First-principles data

Compound  Symmetry  System  measured  Method  Remark  Work function [eV]
FeB-type NiY  -  (010) surface, 4.1 Å slab  -  PBE  doubtful  2.5
WGeSi  I4mm  (100) surface, 6.5 Å film  -  PBEsol  -  4.9
NbNBr  P3m1  sheet, 1 layer  -  LDA  doubtful  5.1
TiS  -  (10-10) film, about 8 Å thick, with Se for the outermost S  -  PBE  -  4.0
NaTl-type LiZn  Fd-3m  (111) surface, 3.6 Å film  -  LDA  -  3.1
MoSi2-type Au2Al  I4/mmm  (001) surface, 17.4 Å film  -  PW91  -  4.6
CuTi  -  (112̄0) thin film, roughly 8 angstroms thick  -  PBE  -  3.2
GeNiSi  F4̄3m  (110) surface, 9.9 Å slab  -  PBEsol  -  4.8
TaC  P63mc  (10-10) surface, 14.7 Å film  TaC (Fm-3m): work function 4.38 eV  PBE  -  4.7
NbAs2  C2/m  (100) surface, 8.2 Å film  -  rSCAN  -  4.8
CoLaSi  P4/nmm  (100) surface, 10.0 Å slab  CoLaSi (P4/nmm): work function 2.7 eV  r2SCAN  -  2.8
ReGe₂  C2/m  (100) surface, 4.0 Å slab  -  LDA  -  4.7
L10 AuCu  P4/mmm  (110) surface, 12.1 Å film  -  PBE+D3(BJ)  -  4.9
CrNbHfN₃  P3m1  (112̄0) surface, 7.9 Å slab  -  PBE  doubtful  3.5
InSb  P4/nmm  sheet, 4 layers  InSb (F-43m): work function 4.77 eV (300 K, photoelectric emission)  PBE  -  4.7
AlHf  P6̄m2  (112̄0) surface, 7.7 Å slab  -  PBE  -  3.2
rhombohedral Sb  R3̄m  (112̄0) surface, 4.4 Å slab  Sb (A7, R-3m): work function 4.56 eV (photoelectric)  optB88-vdW  -  4.4
NbS₂  I4₁/amd  (001) surface, 4.8 Å slab  -  RPBE  -  4.8
TaGe₂  P6₂22  (0001) surface, 11.2 Å slab  -  rVV10  -  4.5
WC-type MoN  -  (112̄0) surface, 7.1 Å slab  MoN (phase not stated): work function 5.33 eV (capacitor top electrode material)  PBEsol  -  4.4
FeVBr₆  R3  2D sheet, thickness 1 layer  -  WC  not the ground state  5.6
AgIn  C2/m  (100) surface, 9.8 Å film  -  vdW-DF-C09  -  4.1
FeB-type TiSi  Pnma  (100) surface, 13.1 Å slab  -  LDA  -  3.2
NiPdGeSi  P2₁/m  (010) surface, 5.2 Å slab  -  PBE  -  4.5